DFT results

Within DFT-HSE06, RbZrF5 (P4/mmm, tetragonal) is found to have a formation energy of -3.67 eV/atom.
In experiments on CaTaN2 (R-3m), the formation enthalpy is -643.7 kJ/mol (powder, high-temperature oxide melt drop solution calorimetry). Within DFT-r2SCAN, CaTaN2 (P63/mmc, hexagonal) is found to have a formation energy of -1.38 eV/atom.
In2AlP3 (Cmc21, orthorhombic) was studied in HSEsol, where its formation energy equals -0.45 eV/atom.
LaWO3 (Pnma, orthorhombic) was studied in r2SCAN+U, where its formation energy equals -2.77 eV/atom.
Within DFT-PBE, Ca4Be5B2N8 (Cmm2, orthorhombic) is found to have a formation energy of -1.06 eV/atom.
Within DFT-HSE06, double perovskite La2NiRuO6 is found to have a formation energy of -2.46 eV/atom.
Within DFT-r2SCAN, Sc3TlC (Pm-3m) is found to have a formation energy of -0.76 eV/atom.
Li3ScF6 (P-3c1) was studied in PBE0, where its formation energy equals -3.52 eV/atom.
HgPdS2 (I41/a, tetragonal) was studied in r2SCAN+rVV10, where its formation energy equals -0.33 eV/atom.
ScBC (P63/mmc) was studied in DFT-r2SCAN, where its formation energy equals -0.66 eV/atom.
Cs5CuO2S (P4/mmm, tetragonal) was studied in r2SCAN+rVV10, where its formation energy equals -1.20 eV/atom.
La2Ni2I (Cmmm, orthorhombic) was studied in DFT-r2SCAN, where its formation energy equals -0.64 eV/atom.
Within DFT-r2SCAN, BeSiO3 (R-3m, rhombohedral) is found to have a formation energy of -2.96 eV/atom.
Within DFT-r2SCAN, CsSn2O3F3 (F222, orthorhombic) is found to have a formation energy of -2.29 eV/atom.
In experiments on ZrO2 (phase not stated), the formation enthalpy is -1101.3 kJ/mol (298 K). ZrO2 (P42/nmc) was studied in DFT-PBE, where its formation energy equals -3.38 eV/atom.
ScRu2Si2 (Pbcm, orthorhombic) was studied in DFT-r2SCAN, where its formation energy equals -0.86 eV/atom.
Within r2SCAN+rVV10, Sr2GeTcO6 (P4/mcc, tetragonal) is found to have a formation energy of -2.49 eV/atom.
Within DFT-r2SCAN, SrNiGe2 (Cmcm, orthorhombic) is found to have a formation energy of -0.55 eV/atom.
Mg2ZnN2 (P63/mmc, hexagonal) was studied in r2SCANh, where its formation energy equals -0.66 eV/atom.
Li12Cu5Al3 (Pmm2, orthorhombic) was studied in DFT-PBE, where its formation energy equals -0.12 eV/atom.
CuV2O4 (Fd-3m) was studied in DFT-r2SCAN, where its formation energy equals -2.16 eV/atom.
LiCrSe2 (Pnma, orthorhombic) was studied in DFT-r2SCAN, where its formation energy equals -1.08 eV/atom.
LaAuPb (F-43m, cubic) was studied in DFT-PBE, where its formation energy equals -0.75 eV/atom.
CuGa (R-3m, rhombohedral) was studied in r2SCAN+rVV10, where its formation energy equals 0.00 eV/atom.